Calculated properties

| Crystal | Space group | Functional | Cell volume per atom [A^3/atom] | observed |
|---|---|---|---|---|
| tetragonal Sc<sub>2</sub>Ru<sub>5</sub>Si<sub>3</sub> | No. 127 | r2SCAN | 14.5 | - |
| rhombohedral Tl<sub>2</sub>Mg(SeO<sub>3</sub>)<sub>2</sub> | No. 166 | r2SCAN | 15.8 | - |
| monoclinic Sr<sub>2</sub>AuGaN | No. 11 | r2SCAN | 23.6 | - |
| triclinic NaCaP<sub>3</sub>O<sub>9</sub> | No. 2 | r2SCAN | 12.4 | - |
| NbCoB3 | Cmcm | r2SCAN | 8.7 | - |
| monoclinic Ag<sub>8</sub>Zn<sub>3</sub>Ga<sub>2</sub> | No. 12 | r2SCAN | 17.4 | - |
| Ba5AlRh2O11 | Pnma | r2SCAN | 15.7 | - |
| Sc8Zr | Fmm2 | r2SCAN | 24.8 | - |
| Mg5Au2 | Ibam | r2SCAN | 19.4 | - |
| tetragonal Y<sub>5</sub>Cu<sub>2</sub>In | No. 140 | r2SCAN | 25.7 | - |
| orthorhombic Fe<sub>11</sub>InO<sub>16</sub> | No. 63 | r2SCAN+U | 11.0 | - |
| tetragonal Sr<sub>4</sub>MnP<sub>4</sub> | No. 137 | r2SCAN+rVV10 | 26.9 | - |
| triclinic C<sub>15</sub>H<sub>16</sub>N<sub>2</sub>O<sub>3</sub>S | No. 2 | r2SCAN+rVV10 | 9.4 | - |
| tetragonal Co<sub>6</sub>Ge<sub>2</sub>C | No. 123 | r2SCAN | 10.9 | - |
| tetragonal La<sub>5</sub>In<sub>4</sub>Sn | No. 123 | r2SCAN | 31.0 | - |
| rhombohedral YMgAu<sub>4</sub>Al<sub>2</sub> | No. 166 | r2SCAN | 18.5 | - |
| monoclinic HoP<sub>5</sub> | No. 11 | r2SCAN | 20.2 | - |
| orthorhombic MgRuSi | No. 69 | r2SCAN | 16.7 | - |
| PuSr2Li2N4 | #12 | r2SCAN | 13.3 | - |
| rhombohedral V<sub>5</sub>Co<sub>8</sub> | No. 166 | r2SCAN | 11.9 | - |
| C15H14Cl2CuN6O2 | P-1 | r2SCAN+rVV10 | 10.5 | - |
| monoclinic Zr<sub>6</sub>MoIn<sub>5</sub> | No. 10 | r2SCAN | 21.4 | - |
| monoclinic Cs<sub>2</sub>Ga<sub>2</sub>O(BO<sub>3</sub>)<sub>2</sub> | No. 14 | r2SCAN | 16.3 | volume 16.25 Å³/atom (295 K, diffraction) |
| tetragonal CuCoMnO<sub>4</sub> | No. 91 | r2SCAN+U | 9.7 | - |
| triclinic Lu<sub>11</sub>Y<sub>5</sub>O<sub>24</sub> | No. 1 | r2SCAN | 14.2 | - |
| monoclinic Sr<sub>2</sub>TiF<sub>7</sub> | No. 14 | r2SCAN+U | 13.4 | - |
| rhombohedral KLiHg<sub>2</sub>Cl<sub>6</sub> | No. 148 | r2SCAN+rVV10 | 27.8 | - |
| triclinic CrP<sub>4</sub>O<sub>12</sub> | No. 2 | r2SCAN+U | 13.3 | - |
| orthorhombic RaLa<sub>3</sub>Ni<sub>2</sub>O<sub>8</sub> | No. 38 | r2SCAN+U | 13.9 | - |
| C14 SmOs<sub>2</sub> | - | r2SCAN | 18.4 | - |
| ErPS | Pnma | r2SCAN | 19.3 | - |
| Mg4In3 | I4/mmm | r2SCAN | 23.4 | - |